TeSe2, 2D slab; DFT (r2SCAN); ionization potential 5.5 eV
Al3RhHf2 [#166], Au atom occupying a Rh lattice site (Au_Rh), 1 out of 4; HSE03; density of states within about 0.4 eV of the Fermi level 0.567 states/eV per atom
(10-10) Rh3W surface [#194], 14.1 Å thick film; DFT (PBEsol); theoretical band gap 0.0 eV
(100) Sc2La2Ge2N surface [#139], 10.9 Å thick film; PET-OMat-S (machine-learned potential); surface energy 1.1 J/m²
HP-clinoenstatite MgSiO3, C atom occupying a Si lattice site (C_Si), 8.33% C substitution; hybrid DFT (HSE06); theoretical widest gap near the Fermi level 6.694 eV; theoretical gap between filled and empty levels 6.694 eV [measured: undoped MgSiO3 (enstatite, Pbca): band gap = 8.8 eV (300 K, normal-incidence specular reflectance)]
Sc3Cu3SiGe2 [P-62m], (10-10) surface, 16.7 Å film; DFT (r2SCAN); work function 3.1 eV
(110) In4ZrSc5 surface [#123], 7.0 Å thick film; hybrid DFT (HSE06); density of states within about 0.2 eV of the Fermi level 0.708 states/eV per atom
(100) CuYSb2 surface [#129], 8.5 Å thick film; DFT (r2SCAN); density of states within about 0.2 eV of the Fermi level 0.441 states/eV per atom
Ti2HfSiO8 [#44]; SevenNet-0 (machine-learned potential); volume 10 Å³ per atom
IrWHf2O8 [#65], neutral Hf vacancy (V_Hf), 24-atom supercell, referenced to the pure elements; BLYP (remark: doubtful: it includes the strain energy of another functional's geometry); formation energy 8.0 eV
CuNi2Hf [#139]; DFT (PBEsol); volume 13 Å³ per atom
(110) W4VTa3 surface [#123], 9.0 Å thick film; r2SCAN+D3(BJ)-ATM+SOC; work function 4.8 eV
Be2Y2SiO7 [P-421m], (100) surface, 10.9 Å film; hybrid DFT (HSE06); mean distance to the nearest neighbour 1.688 Å; distance between the film's outermost nuclei 9.742 Å; shortest distance between two atoms 1.497 Å
L12 Ni3Si, Rh atom occupying a Ni lattice site (Rh_Ni), 1 out of 24; hybrid DFT (HSE06); density of states within about 0.4 eV of the Fermi level 0.445 states/eV per atom
(110) AgPt5 surface [#123], 5.9 Å thick film; DFT (r2SCAN); surface energy 1.9 J/m²
Al3Pt3ZrHf2 [#38]; DFT (PBEsol) (remark: doubtful: the cells may differ in a second way, such as a distortion that only some of them made, so their differences needn't come from the stated change); density of states within about 0.4 eV of the Fermi level 0.578 states/eV per atom
(100) MnKCl3 surface [#127], 10.3 Å thick film; TPSS (remark: not the ground state; doubtful: it includes the strain energy of another functional's geometry); surface energy 0.1 J/m²
Fe2YGeP [#107]; DFT (PBEsol); elastic constant C33 231.3 GPa; elastic constant C44 107.2 GPa; Poisson's ratio (Hill average) 0.238; longitudinal speed of sound in a polycrystal 6.441 km/s; transverse speed of sound in a polycrystal 3.777 km/s; elastic Debye temperature 512.5 K
BiSeI [#11], Sn atom occupying a Bi lattice site (Sn_Bi), 12.5% Sn substitution; DFT (LDA); theoretical widest gap near the Fermi level 0.505 eV; theoretical gap between filled and empty levels 0.000 eV [measured: BiSeI (Pnma): optical gap = 1.29 eV (roughly, at an unstated temperature, by diffuse reflectance, on a single crystal)]
Sn3Ge2SiN8 [#160]; PBEsol+SOC; theoretical widest gap near the Fermi level 0.731 eV; theoretical gap between filled and empty levels 0.731 eV
(11-20) Zn3Mg2Se4Te surface [#160], 6.2 Å thick film; DFT (r2SCAN); theoretical band gap 2.7 eV
SnAg2GeSi2P6 [#1]; DFT (r2SCAN); transverse speed of sound in a polycrystal 2.951 km/s; elastic Debye temperature 355.8 K
(100) Pt6Rh2Ru surface [#12], 8.2 Å thick film; DFT (LDA) (remark: doubtful: it includes the strain energy of another functional's geometry); surface energy 2.7 J/m²
Ag8Ni [#139], neutral H interstitial (H_i), cell size N_atoms = 27; rMS-RPBEl; density of states within about 0.4 eV of the Fermi level 0.346 states/eV per atom